DFT (PBEsol) gives monoclinic Cu2GeS3TeZn [Cm] a maximum zone-centre vibrational frequency of the computational cell of 347.7 cm⁻¹ and an enthalpy of mixing ΔH_mix from the I-42m end members Cu2ZnGeTe4 and Cu2ZnGeS4 of 33.30 meV/atom.

r2SCAN meta-GGA predicts that tetragonal NbPSi [P4/nmm] (under +3% shear between [001] and [110]) has a near-Fermi-level density of states (DOS, window half-width ≈ 0.2 eV) of 0.190 states/eV per atom, an energy relative to the unstrained structure of 1.221 meV/atom and a shearing stress of 1.431 GPa.

DFT-LDA predicts that monoclinic PSi [C2/m] (uniaxial [010] strain of +3%, laterally clamped) has a calculated direct band gap of 0.803 eV. Experiment gives unstrained PSi (Cmc21) a band gap of 1.71 eV.

HSE12s predicts that tetragonal AgAuSc [I4mm] (uniaxial [110] strain of +2%, laterally clamped) has a calculated band-gap energy of 0.00 eV.

DFT-LDA predicts that rhombohedral AsCdGaS [R3m] has an average electron effective mass of 0.05 m_e.

DFT (PBEsol) predicts that Na2YbCl4 [I4/mmm] has a calculated band-gap energy of 0.00 eV.

r2SCAN meta-GGA gives C11b PdZr2 (under +4.5% shear between [110] and [001]) a near-Fermi-level density of states (DOS, window half-width ≈ 0.2 eV) of 0.645 states/eV per atom, a mean Fermi velocity ⟨v_F⟩ of 4.481 10⁵ m/s, an energy relative to the unstrained structure of 7.639 meV/atom and a shearing stress of 2.774 GPa.

HSE06 hybrid DFT gives tetragonal Au2In2SbSn [P-4m2] a calculated band-gap energy of 0.00 eV.

DFT-LDA predicts that trigonal AsClTe [P3m1] has an elastic tensor component C13 of 21.01 GPa, an elastic tensor component C33 of 42.12 GPa, an elastic tensor component C44 of 18.45 GPa and a VRH Poisson's ratio of 0.250.

HISS gives monoclinic Ca3La2 [C2/m] a calculated band-gap energy of 0.00 eV.

HSE06 hybrid DFT predicts that Ca4MgZnO6 [C2/m] (remark: doubtful) has a harmonic mean of the directional hole effective masses of 1.464 m_e.

HSE06 hybrid DFT predicts that monoclinic Mg2O6ScW [C2/m] has an E_f of -2.60 eV per atom.

r2SCAN meta-GGA gives trigonal MgSe4Te2Zn5 [P31m] an E_f of -0.84 eV per atom.

r2SCAN meta-GGA gives CuAu-ordered AlGaN2 (under +2.25% shear between [100] and [001]) an energy relative to the unstrained structure of 3.030 meV/atom and a shearing stress of 3.949 GPa.

MS2 predicts that cubic Al2PdRu [Fm-3m] has an E_f of -0.82 eV per atom.

DFT-LDA gives rhombohedral Au3NbSe3Te [R3m] a mean atomic volume of 26.4 A^3/atom.

DFT (PBEsol) predicts that tetragonal Al3Fe4Si [P4/mmm] has a total magnetic moment per atom of 0.20 μ_B/atom.

r2SCAN meta-GGA predicts that orthorhombic ScSi2Y [Amm2] has a near-Fermi-level density of states (DOS, window half-width ≈ 0.2 eV) of 0.501 states/eV per atom and a mean Fermi velocity ⟨v_F⟩ of 4.460 10⁵ m/s.

DFT (PBEsol) gives tetragonal MnPtZr [P4/nmm] (remark: not the ground state; without LO-TO splitting) a highest Γ-point phonon frequency of 239 cm⁻¹.

optB88-vdW gives orthorhombic CLa2Rh [Immm] a mean atomic volume of 26.0 A^3/atom.

r2SCAN meta-GGA predicts that tetragonal Sn2Zr [I4/mcm] has a crystal density of 6.785 g/cm3, a mean nearest-neighbour distance of 3.016 Å, an a-axis lattice constant of 7.236 Å, a unit-cell parameter c of 6.144 Å and an average Zr-site bond length (10 nearest neighbors) of 3.027 Å.

LAK gives L12 TiPd3 [Pm-3m] (-3% uniaxial strain along [111]) a mean atomic volume of 15.5 A^3/atom. Experiment gives unstrained TiPd3 (Pm-3m) a volume of 13.94 Å³/atom (diffraction).

r2SCAN meta-GGA predicts that orthorhombic AlAsInSb [Pmm2] ((100) in-plane biaxial strain of -1.2%) has an energy relative to the unstrained structure of 3.078 meV/atom and a mean in-plane stress (negative in compression) of -1.432 GPa.

PBEsol+D3 predicts that tetragonal Na2O4SiSr [I-42m] has an E_f of -2.62 eV per atom.